| Formula | Space group | experiment | Method | Remark | ΔH_f [eV atom⁻¹] |
|---|---|---|---|---|---|
| Nb8Sn | No. 69 | - | SevenNet-l3i5 (machine-learned potential) | - | 0.00 |
| Mg2Hg4Se3S3 | P1 | - | SOGGA | - | -0.52 |
| Se4SnZn2 | No. 111 | - | HSE | - | -0.65 |
| K2SrCdCl6 | Fm-3m | - | optB88-vdW | - | -2.06 |
| TiSe3 | P21/m | - | r²SCAN | doubtful: it includes the strain energy of another functional's geometry | -0.95 |
| PdAu2In4 | R-3m | - | AM05 | doubtful: it includes the strain energy of another functional's geometry | -0.27 |
| Ba3Cu2O5S2Sc2 | No. 139 | - | r2SCAN+D3(BJ)-ATM | - | -2.70 |
| lutetium niobate (LuNbO4) | No. 125 | - | r2SCAN+D3(BJ)-ATM | - | -3.44 |
| Rb2SSb2Se3 | No. 1 | - | GGA-PBEsol | - | -0.68 |
| LuIrSi3 | I4mm | - | PET-OMat-S (machine-learned potential) | - | -0.71 |
| GePb2SSe5 | No. 156 | - | r²SCAN | doubtful: it includes the strain energy of another functional's geometry | -0.07 |
| B2 PdCu | Pm-3m | formation enthalpy = -25.3 kJ/mol | OFR2 | - | -0.11 |
| Zr2Ag2GaAl | P-6m2 | - | GGA-PBEsol | - | -0.34 |
| ordered LaP0.5Sb0.5 | No. 123 | - | DFT-LDA | - | -1.34 |
| Ga5PdSc3 | No. 189 | - | DFT-LDA | - | -0.80 |
| Cs2KAu3Br6 | C2/m | - | PET-OMat-S+D3(BJ) (machine-learned potential) | - | -1.05 |